crystal  symmetry  method  result  expt.
Sr2BiTaO6  P2_1/c, monoclinic  HSE  calculated least direct gap 3.61 eV; calculated band gap with spin-orbit coupling 2.84 eV; density 7.50 g/cm³; energy above competing phases 40 meV/atom  -
Ta3SbS6  Cm, monoclinic  HSE  calculated least direct gap 0.57 eV  -
Pb2GaTaO6  R3  HSE  calculated least direct gap 4.01 eV; calculated band gap with spin-orbit coupling 3.66 eV  -
Ca3SbP  Pm-3m, cubic  HSE  calculated least direct gap 1.22 eV  -
AcAsS  P2_1/m, monoclinic  r2SCAN+D4  calculated least direct gap 0.52 eV  -
BaSnP2S6  P2_1, monoclinic  HSE  calculated least direct gap 3.37 eV; calculated band gap with spin-orbit coupling 3.33 eV  -
SnP2Se6  Fdd2, orthorhombic  HSE  calculated least direct gap 1.82 eV; calculated band gap with spin-orbit coupling 1.73 eV  -
Pb3O2(CO3)  Cmc2_1, orthorhombic  HSE  calculated least direct gap 3.33 eV; calculated band gap with spin-orbit coupling 3.16 eV  -
PbZrO3  Amm2  HSE  calculated least direct gap 3.99 eV  -
cadmium hydroxide bromide  Pnma, orthorhombic  r²SCAN  calculated least direct gap 2.88 eV  -
SiIBr  Pnma, orthorhombic  r2SCAN+D4  calculated least direct gap 1.52 eV  -
S3O8  P1, triclinic  r2SCAN+rVV10  calculated least direct gap 5.24 eV  -
Li2SiCl6  P-31m  r2SCAN+rVV10  calculated least direct gap 3.38 eV  -
dirubidium tungstate  C2/m, monoclinic  HSE  calculated least direct gap 6.32 eV; calculated band gap with spin-orbit coupling 6.18 eV  -
GaSI  Pca2_1, orthorhombic  HSE06+D3  calculated least direct gap 3.26 eV; density 4.35 g/cm³; energy above competing phases -15 meV/atom  GaSI (phase not stated): density = 3.74 g/cm³
indium(II) sulfide  Pnnm, orthorhombic  GGA-PBE  calculated least direct gap 1.68 eV  smallest direct gap = 2.58 eV (orthorhombic, single crystal, 10 K, optical absorption)
RbNbOBr4  C2, monoclinic  HSE  calculated least direct gap 2.89 eV  -
ZnWN2  P6_3mc, hexagonal  HSE  calculated least direct gap 1.98 eV; density 11.03 g/cm³; energy above competing phases 15 meV/atom  -
NaCuHfSeS2  Cmcm, orthorhombic  HSE  calculated least direct gap 1.24 eV; calculated band gap with spin-orbit coupling 1.22 eV  -
niobium(IV) oxychloride  Pmn2_1, orthorhombic  HSE  calculated least direct gap 1.92 eV  -
SrBiO2I  I4mm  HSE  calculated least direct gap 3.15 eV; density 6.54 g/cm³; energy above competing phases 55 meV/atom  -
K2Na3LiSb2  R3m, rhombohedral  HSE  calculated least direct gap 1.59 eV  -
mercury(I) tungstate  C2/c, monoclinic  HSE  calculated least direct gap 2.78 eV  -
GePS  C2, monoclinic  HSE  calculated least direct gap 2.72 eV  -